Calculated properties

ScPdZn (space group Cmcm)
functional: r²SCAN
mean atomic volume: 17.1 Å3/atom

BiPbSe2F (space group P4/nmm)
functional: r2SCAN+rVV10
formation enthalpy: -1.11 eV/atom

vysotskite (PdS) (space group P42/m), (121) surface
functional: r²SCAN
remark: on (121), O next to Pd, H to S
kinetic barrier to dissociation of surface-bound H2O with the r2SCAN meta-GGA: 0.96 eV
adsorption energy ΔE_ads of H2O dissociated into neighboring fragments, calculated with r2SCAN: -0.37 eV
transition-state (TS) energy for H2O splitting at the r2SCAN level: -0.009 eV

SnTi2CaO6 (space group Amm2)
functional: HSE06 with spin-orbit coupling where it matters, over all directions
electron effective mass m*: 1.47 m0

BeSiP2(100) (space group I-42d)
functional: r²SCAN
specific surface energy: 1.36 J m⁻²

In2HgCu2S5 (space group Cm)
functional: r2SCAN+rVV10
net magnetic moment μ: 0.00 Bohr magnetons per atom

fluorite-type GdH2, interstitial S (S_i)
functional: r²SCAN
Eb of one added S atom: 1.41 eV
effective volume of one added sulfur atom: 17.6 Å3
ΔM_tot of the cell on adding one S atom: 0.00 μ_B

Sr2PdGa (space group R3m)
functional: optB86b-vdW
mean atomic volume: 32.9 Å3/atom

Al9Mn3Si (space group P63/mmc)
functional: r²SCAN
current spin polarization P (majority minus minority): 39 %
ħω_p (minimum over directions): 3.44 eV
ħω_p (largest principal component): 3.57 eV
ρ × λ: 18.5 10⁻¹⁶ Ω m²
resistivity–mean free path product along the most favorable axis: 18.4 10⁻¹⁶ Ω m²
resistivity times electron mean free path along the axis where the product is largest: 18.9 10⁻¹⁶ Ω m²

Nd8P4S3 (space group C2/m), neutral S vacancy (V_S), S-rich
functional: r2SCAN+rVV10
formation energy: 5.14 eV

MgSrAsF (space group P4/nmm)
functional: HSE06
calculated electronic band gap: 2.16 eV

Zr3Pt4 (space group R-3)
functional: r²SCAN
formation enthalpy: -1.16 eV/atom

Er4Sb3Se (space group I4/mmm), (100) surface
functional: r2SCAN+rVV10
specific surface energy: 0.72 J m⁻²

ZrSi2-type HfSi2, compare: mixture
functional: LDA
V0 (LDA): 15.51 Å3/atom
LDA formation energy: -0.670 eV/atom
measured: volume = 16.23 Å³/atom (diffraction)

MgBa3Si2O8(2-1-11) (space group P-3)
functional: r²SCAN
remark: may be polar
specific surface energy: 0.99 J m⁻²

GdTe3(010) (space group Cmcm)
functional: r2SCAN+rVV10
specific surface energy: 0.18 J m⁻²